HF2⁻ attack on SiHF2-H in water leading to Si–H cleavage, 3 further explicit waters, etchant at 1 mol/L, associative path
functional: DLPNO-CCSD(T)/CBS//B3LYP-D4 plus ωB97M-V/SMD solvation
remark: this method missed its lab check
Gibbs free energy of the reactant complex relative to the separated reactants at 25 °C: 32.8 kJ/mol
relative Gibbs energy of intermediate 1 (adduct, 25 °C, separated reactants = 0): -5.2 kJ/mol
Gibbs free energy of the second intermediate (adduct) relative to the separated reactants at 25 °C: 36.5 kJ/mol
Gibbs energy of the third transition state relative to the separated reactants (Si-H breaks and H transfer, 25 °C): 42.1 kJ/mol
G_rel of the product complex (25 °C, reference: infinitely separated reactants): -123.6 kJ/mol

gaseous Al(tBu)Cl2
functional: PBE0-D3(BJ)
molecular dipole: 2.21 D
HOMO energy level: -7.65 eV
calculated energy difference between the LUMO and the HOMO: 6.66 eV
E_ZPE: 325.5 kJ/mol
standard entropy S° at 298 K: 428 J/(mol K)
strongest infrared absorption peak, harmonic wavenumber: 588 cm-1

bimolecular gas-phase addition step BH3 + MoO2I2 → MoH(O)(BH2O)I2
functional: CCSD(T)//ωB97X-D3(BJ)
remark: not checked against measurements
enthalpy change of the reaction at 298 K: -93.3 kJ/mol

Ge–Ge bond cleavage by water in the Ge cluster model Ge(GeH3)F2-GeH3 in the aqueous phase, 3 further explicit waters, in pure water, direct path with no adduct
functional: ωB97M-V/C-PCM//B3LYP-D4
remark: this method missed its lab check; the change with temperature is unreliable; ωB97M-V's barriers for Ge and SiGe are far above those from measured etch rates
lg(k/s⁻¹) per bond from Eyring theory in pure H2O at 80 °C: -11.0
lg(k/s⁻¹) per bond from Eyring theory in pure H2O at 160 °C: -8.2

centrosymmetric orthorhombic (Pbcn) Hf0.5Zr0.5O2 with Ce dopants on 6.25% of the metal sites, clamped to the polar phase's (111) plane at +3% biaxial strain, in its own lowest orientation, one quasi-random Hf15Zr15Ce2O64 cell
functional: r2SCAN+rVV10
remark: not checked against measurements
shortest lattice parameter of the pseudocubic cell: 5.082 Å
intermediate edge length of the pseudocubic cell: 5.232 Å
maximum pseudocubic lattice parameter: 5.567 Å

Ru(0001) with adsorbed Zn(C2H5)2F
functional: RPBE//rev-vdW-DF2
remark: the same calculation in rev-vdW-DF2 missed its lab check; some starts fell apart, so it may be short-lived
formation energy w.r.t. Zn(s) + CH4(g) + HF(g) + H2(g): 3.72 eV

4-layer stack of InSe in AbbA BaaB AccA CaaC stacking, sites lettered from the bottom, anions in capitals
functional: rev-vdW-DF2 with spin-orbit coupling
remark: not checked against measurements
mean on-site electrostatic potential of layer 2 with respect to that of layer 1 (layers labeled from the bottom): 22.7 mV
mean on-site electrostatic potential of layer 3 with respect to that of layer 2 (layers labeled from the bottom): -9.5 mV
mean on-site electrostatic potential of layer 4 with respect to that of layer 3 (layers labeled from the bottom): -19.5 mV

Si, zinc interstitial defect, charge +1, spin 1/2, about Td symmetry, nucleus: Si with 4 Si at 2.36 to 2.42 Å and 1 Zn at 2.76 Å, 2.76 Å from the atom with the most spin, mean of 6 alike
functional: PBEsol on HSE06 geometries
remark: probably depends on the cell's size
Voronoi atomic spin population ρ: 0.016 electrons

TiCl3 on the Si-terminated C49-TiSi2(021) surface (a < c < b)
functional: optB88-vdW//rev-vdW-DF2
remark: the same calculation in rev-vdW-DF2 missed its lab check; the surface itself rearranges
E_ads (negative if bound): -2.48 eV
E_form (ref. Ti(s), HCl(g), H2(g)): -5.39 eV

orthorhombic Ta3N5
functional: r2SCAN+rVV10//rev-vdW-DF2
remark: not checked against measurements
heat of formation: -1.31 eV/atom
experiment: formation enthalpy = -849.8 kJ/mol, or -1.101 eV/atom (powder, high-temperature oxide melt drop solution calorimetry)

clean W(110) surface, C atom (in C10H9ClHf; bonded to 2 C and Hf, and to 2 W of the surface) of reacted HfCp2Cl2 (split into C10H9ClHf (on W), H (on W) and Cl (on W)), coverage 0.88 per nm²
functional: r2SCAN ΔSCF on r2SCAN+rVV10 geometries
remark: not checked against measurements; other products may be lower
core-level C 1s binding-energy shift (relative to C bonded to H, 2 C and Hf in gaseous HfCp2Cl2, after adding the adsorbate-free surface's work function): -1.25 eV
initial-state part of the C 1s shift (relative to C bonded to H, 2 C and Hf in gaseous HfCp2Cl2, after adding the adsorbate-free surface's work function): 1.59 eV
final-state (screening) part of the C 1s shift (relative to C bonded to H, 2 C and Hf in gaseous HfCp2Cl2, after adding the adsorbate-free surface's work function): -2.84 eV

4H-SiC (#186), phosphorus hopping between interstitial positions, path: the lowest for long-range travel within one plane, charge -1
functional: r²SCAN
remark: a rival form or path lies close; not checked against measurements
migration energy E_m at ΔV/V_0 = -1.5% (hydrostatic): 1.185 eV
migration energy E_m at ΔV/V_0 = +1.5% (hydrostatic): 1.351 eV
diffusion barrier at -2% equibiaxial strain in the (001) plane: 0.915 eV
diffusion barrier at +2% equibiaxial strain in the (001) plane: 1.576 eV
lowest migration barrier over all orientations with uniaxial stress along [100] giving -1% strain: 1.150 eV
lowest migration barrier over all orientations with uniaxial stress along [100] giving +1% strain: 1.283 eV

Rh (Fm-3m), free-standing 0.66 nm thick (111) film, 3 atomic layers
functional: r²SCAN
remark: not checked against measurements
excess energy with respect to bulk at 0 K: 0.576 eV/atom
energy relative to bulk, normalised to the nominal surface area (T = 0 K): 2.21 J/m^2

MgO (#225), Mg PKA, bonded to 6 O, 184-atom cell at 0 K, kicked about 3° off [211], 37° from pointing at a bonded neighbour, on a line that passes 1.1 Å from the O atom 3.5 Å ahead, one trajectory after a recoil of 56.3 eV
functional: r2SCAN molecular dynamics
potential energy relative to the perfect crystal at 33.93 fs: 33.15 eV
potential energy relative to the perfect crystal at 51.24 fs: 38.66 eV
potential energy relative to the perfect crystal at 76.84 fs: 39.36 eV
potential energy relative to the perfect crystal at 116.6 fs: 34.75 eV
potential energy relative to the perfect crystal at 171.35 fs: 32.75 eV
potential energy relative to the perfect crystal at 257.59 fs: 23.87 eV

reaction Ti(NH2)CpCl* → TiCp(NH)Cl* + H* on N/Ti-terminated TiN(100)
functional: harmonic transition-state theory on RPBE//rev-vdW-DF2
log10(k_1/s⁻¹), forward step, T = 200 °C: 2.5
log10(k_1/s⁻¹), forward step, T = 300 °C: 4.2
log10(k_1/s⁻¹), forward step, T = 400 °C: 5.5
log10 k_b (s⁻¹ per site, unit coverages) at 300 °C: 6.6

freestanding ZrO2 membrane with (110) faces and 4 cation layers, derived from the polar oIII polymorph (Pca2_1), polar axis c, bare
functional: r2SCAN+rVV10
remark: not checked against measurements
surface stress f along the 5.08 Å cell axis (f > 0 for tension): -2.75 N/m
in-plane surface stress normal to the 5.08 Å lattice vector (positive = tensile): 0.90 N/m
magnitude of the surface stress f_xy (x along the 5.08 Å cell edge): 0.01 N/m

TiN(001)/amorphous Ta2O5/TiN(001) with an excess of 5.2 O atoms nm⁻², mean line of the regular Ti atoms inside the electrode in a stack
functional: PBEsol ΔSCF on r2SCAN geometries
remark: one small model of the interface
XPS binding energy of Ti 2p3/2 with respect to the Fermi level, calibrated to a single experimental line: 455.50 eV

non-crystalline In-Ga oxide of metal composition In:Ga = 3:1, H atom (neighbours In at 1.82 Å (which has 5 O), In at 1.86 Å (4 O); nearest O at 2.49 and 2.58 Å) at interstitial H (charge -1; as H on metal; nearest metals In at 1.8 Å, In at 1.9 Å, Ga at 3.1 Å, In at 3.2 Å and In at 3.4 Å)
functional: HSE06 on r2SCAN geometries
remark: such values missed their lab check, which had only other elements; a learned potential made the glass; usually not the lowest form at this charge; includes a lasting rearrangement of the glass
nuclear quadrupole coupling constant C_Q of ²H: 0.082 MHz
asymmetry η_Q of the quadrupole coupling tensor: 0.12

a-InGaZnO (In:Ga:Zn = 10:1:1), In atom (bonded to 5 O at 2.05 to 2.20 Å), defect-free, quenched sample 1
functional: r²SCAN
remark: such values missed their lab check, which had only other elements; a learned potential made the glass
C_Q(¹¹⁵In): -166 MHz
asymmetry η_Q of the quadrupole coupling tensor: 0.74

amorphous In-Ga-Zn oxide (In:Ga:Zn = 1:1:4), In atom (neighbours O at 2.08, 2.14, 2.14, 2.15 and 2.21 Å; nearest metal Zn at 3.12 Å; 4.02 Å from the defect) at an O vacancy (charge +1; the missing O was bonded to 1 Ga and 3 Zn; nearest metals Ga at 1.7 Å, Zn at 1.7 Å, Zn at 2.2 Å, Zn at 2.6 Å and Zn at 2.9 Å)
functional: r²SCAN
remark: a learned potential made the glass; this form is never the stable one in HSE06
integrated s spin density within the atom's PAW sphere: -0.001 electrons
atomic p spin population (PAW sphere): -0.001 electrons
d contribution to the atomic spin moment inside the PAW sphere: 0.001 electrons

GaN, zinc on the gallium site, net spin 1 μB at charge 0 and 0 μB at charge -1
functional: HSE06
remark: such barriers missed their lab check, and real ones can be far lower
height of the crossing point above the initial-state minimum in the configuration coordinate diagram, electron capture at q = 0: 1.65 eV

an N dangling bond (backed by two Si) near the interface of Si2N2O on Si(001), 4.6 Å into the amorphous Si2N2O from interface 1, total charge 0, reaction: N-H + H′2 → N-H′ + HH′
functional: r2SCAN + transition-state theory with a kT/h prefactor
remark: one path at one site in one model; more than one step, with one saddle converged; not checked against measurements
log₁₀ of the forward reaction rate (s⁻¹) including zero-point energy at 125 °C: -6.2
log₁₀ of the forward reaction rate (s⁻¹) including zero-point energy at 400 °C: 1.9
base-10 logarithm of the reverse rate constant (s⁻¹) including zero-point energy at 125 °C: -6.2
base-10 logarithm of the reverse rate constant (s⁻¹) including zero-point energy at 400 °C: 1.8

ZB AlN containing 66.7% scandium (cation basis), stress-free, one quasi-random Sc32Al16N48 cell
functional: LDA
remark: not checked against measurements
energy relative to the rock salt phase: 421.0 meV per formula unit

aqueous conversion of [In(NH2OH)2(H2O)4]³⁺ (octahedral, singlet, ligand bound by 2 O on N, protonated at amine N ×2) to [In(NH2OH)2(H2O)5]³⁺ (capped octahedral, singlet, ligand bound by 2 O on N, protonated at amine N ×2), balanced by liquid water; ligand, in any protonation state: hydroxylamine
functional: PBE0-D3(BJ)/SMD//B3LYP-D4 with no outer waters
remark: not checked against measurements
ΔG°(25 °C): 20.3 kJ/mol

the transition state of the gas-phase ligand exchange AlH(CH3)2 + SiCl4 → AlH(CH3)Cl + SiCl3CH3, singlet path
functional: ωB97X-D3(BJ)
length of the developing silicon–carbon bond: 2.37 Å
MBO of the forming Si–C bond: 0.49

Cl-terminated Ge(001)-(2×1), reaction GeH4(g) + Cl* → H* + GeH3Cl(g) (exchange with a surface group; the two bonds swap partners) at a surface Ge atom, 2.56 nm² cell
functional: r2SCAN+rVV10
remark: not checked against measurements
adsorption energy of the reactant before it reacts (negative values mean binding): -0.12 eV
energy change on going from the separated reactants to the separated products: 0.02 eV
E(adsorbed products) − E(separated reactants), before desorption: -0.21 eV
E_des of the gaseous product: 0.23 eV

polar o-Hf0.5Zr0.5O2 with 12.5% of the cations replaced by In and 3.12% of the O sites left vacant as compensation, stress-free, one quasi-random Hf14Zr14In4O62 cell, single domain, axis 1 the long one and 3 along the polarization as counted from fluorite
functional: LDA
remark: not checked against measurements; the polar phase is strongly distorted
elastic stiffness constant C11: 347 GPa
elastic stiffness constant C22: 409 GPa
elastic stiffness constant C33: 408 GPa
elastic stiffness constant C23: 147 GPa
elastic stiffness constant C13: 120 GPa
elastic stiffness constant C12: 149 GPa

amorphous SiO2 surface with 4.1 OH groups per nm², band of the O-H stretch of hydrogen-bonded OH bonded to Si (the higher in wavenumber of 2 such; one mode per cell) at the reacting site before the step O-H* + O-SiH3* → (O)2SiH2* + H2 (earlier: SiH3(NiPr2) binds at O-H and loses NiPr2 as HNiPr2), 1.5 nm² cell
functional: PBEsol
remark: not checked against measurements; one small patch, and a learned potential made the glass
absolute IR intensity A per cell (E-field perpendicular to the surface): 20 km/mol

a-InGaZnO (In:Ga:Zn = 3:1:2), O atom (neighbours In at 2.08 Å (which has 5 O), In at 2.08 Å (4 O), In at 2.18 Å (5 O); 3.31 Å from the defect) at an O vacancy (charge +1; the missing O was bonded to 2 In and 1 Ga; nearest metals In at 1.9 Å, In at 2.1 Å, Ga at 2.3 Å, In at 3.3 Å and In at 3.7 Å)
functional: LAK on r2SCAN geometries
remark: a learned potential made the glass; it may ionize in a larger cell; this form is never the stable one in HSE06
integrated s spin density within the atom's PAW sphere: 0.004 electrons
atomic p spin population (PAW sphere): 0.059 electrons

antipolar Pbca phase of HfO2 with 50% Zr substitution on the cation sublattice, stress-free, one quasi-random Hf16Zr16O64 cell
functional: r²SCAN
shortest lattice parameter of the pseudocubic cell: 5.026 Å
intermediate edge length of the pseudocubic cell: 5.080 Å
maximum pseudocubic lattice parameter: 5.249 Å

Cu (#225), isolated [100] nanowire with a diameter of 0.61 nm, made, 9 atoms per repeat
functional: RPBE on rescaled r2SCAN geometries
remark: not checked against measurements
excess energy with respect to bulk at 0 K: 0.712 eV/atom
energy relative to bulk, normalised to the nominal surface area (T = 0 K): 1.43 J/m^2

HfO2 (#137), scandium on the hafnium site
functional: HSE06
remark: less sure for a partly filled d or f shell; the host's gap may be too narrow; not checked against measurements
trap level E_t − E_v (+1/−1): 1.46 eV
trap depth E_c − E_t (+1/−1): 4.85 eV